Computed values

trigonal Al₃Ga₅Se₈ (space group #156) by LDA => computed minimum vertical band gap 1.028 eV
monoclinic titanium orthosilicate (space group #3), ε = +1.6% along [010], all other strain components zero by HSE06 => computed minimum vertical band gap 5.738 eV
Hg4ZnSeTe4 (space group R3m) by PBEsol0 => computed minimum vertical band gap 0.521 eV
MgCd3Zn2O6 (space group P3m1) by HSE06@PBE => computed minimum vertical band gap 1.395 eV
hexagonal rubidium chloride (space group #194) by HSE06@PBE => computed minimum vertical band gap 5.769 eV [measured: RbCl (Fm-3m): band gap 8.29 eV]
KSn2Br5 (space group I4/mcm), on the lattice of KSn2I5 by PBE => computed minimum vertical band gap 2.636 eV
rhombohedral Al₃GaO₆ (space group #146), +2.25% shear deformation between [11̄00] and [112̄0] by HSE06 => computed minimum vertical band gap 6.401 eV [measured: Al3GaO6 (alloy, R-3c): band gap 7.88 eV (film, XPS energy-loss onset)]
CdZnS2 (space group P3m1), +4.5% biaxial strain in the (11-20) plane by HSE06@PBE => computed minimum vertical band gap 1.868 eV
monoclinic lithium niobate (space group #12), -0.75% (010) biaxial strain by LDA => computed minimum vertical band gap 3.617 eV [measured: unstrained LiNbO3 (R3c): smallest direct gap 4.3 eV (single crystal, 298 K, direct transition)]
rhombohedral BAl₅N₆ (space group #146) by r2SCAN => computed minimum vertical band gap 4.948 eV
3R-molybdenum disulfide (space group #160), +1% (0001) biaxial strain by GW (G₀W₀@PBEsol) => computed minimum vertical band gap 2.159 eV
orthorhombic MoW₃O₁₂ (space group #38), uniaxially strained by -1% along [100] by HSE06@PBE => computed minimum vertical band gap 2.000 eV